DFT results

Within r²SCAN, the (11$\bar{2}$0) surface plane of Nb$_3$VC$_2$ (niobium vanadium carbide) (P3m1) (7.7 Å thick film) is found to have a calculated bandgap of 0.00 eV.
The (10$\bar{1}$0) surface plane of TaSiC$_2$ (P6$_3$mc) (5.5 Å thick film) was studied in GGA-PBEsol, where its calculated bandgap equals 0.19 eV.
Within GGA-PBEsol, MoWO$_5$ (molybdenum tungsten oxide) (Pm) is found to have a calculated bandgap of 0.00 eV.
Within HSE, the (11-20) surface of LiNbO2 (P63/mmc) (4.3 Å film) is found to have a calculated bandgap of 0.64 eV.
The (11$\bar{2}$0) surface plane of ordered HgS$_{0.5}$Te$_{0.5}$ (R3m) (8.7 Å thick film) was studied in GGA-PBE, where its calculated bandgap equals 0.87 eV.
SrEuTi2O6 (Fm-3m) was studied in GGA-PBEsol, where its calculated bandgap equals 0.00 eV.
Experimentally, Ga4PAs3 (alloy, F-43m) has a band gap of 1.72 eV (film, photoluminescence). Within GGA-PBEsol, the (11-20) surface of Ga4PAs3 (R3m) (8.0 Å film) is found to have a calculated bandgap of 1.13 eV.
Experiment gives bulk GaP0.5As0.5 (alloy, F-43m) a band gap of 2.05 eV. The (11-20) surface of CuPt-ordered Ga2PAs (R3m) (7.8 Å film) was studied in HSE06@PBE, where its calculated bandgap equals 1.78 eV.
Experimentally, bulk ZnO (hexagonal, P63mc) has a band gap of 3.35 eV. Within GGA-PBE, the (10$\bar{1}$0) surface plane of wurtzite ZnO (P6$_3$mc) (8.4 Å thick film) is found to have a calculated bandgap of 1.24 eV.
The (010) surface plane of ordered PtGe$_{0.5}$Si$_{0.5}$ (Pmc2$_1$) (6.0 Å thick film) was studied in r²SCAN, where its calculated bandgap equals 0.00 eV.
Within GGA-PBE, TiVW$_2$N$_2$ (titanium vanadium tungsten nitride) (Imm2) is found to have a calculated bandgap of 0.00 eV.
Experimentally, ZnS (P63mc) has a band gap of 3.91 eV (2H, 2 K, gap at Gamma). wurtzite ZnS (P6$_3$mc) was studied in GGA-PBE, where its calculated bandgap equals 2.28 eV.
Within HSE06@PBE, the (11$\bar{2}$0) surface plane of NaSbSeTe (R3m) (6.3 Å thick film) is found to have a calculated bandgap of 1.09 eV.
Within PBE0@PBE, the (11$\bar{2}$0) surface plane of hexagonal La$_2$O$_2$S (10.2 Å thick film) is found to have a calculated bandgap of 4.39 eV.
The (001) surface plane of KO$_4$I (I4$_1$/a) (9.7 Å thick film) was studied in PBE0@PBE, where its calculated bandgap equals 5.38 eV.
Within HSE06@PBE, an atomically thin sheet of SnHfO$_3$ (tin hafnium oxide) (R$\bar{3}$) (1-layer slab) is found to have a calculated bandgap of 4.76 eV.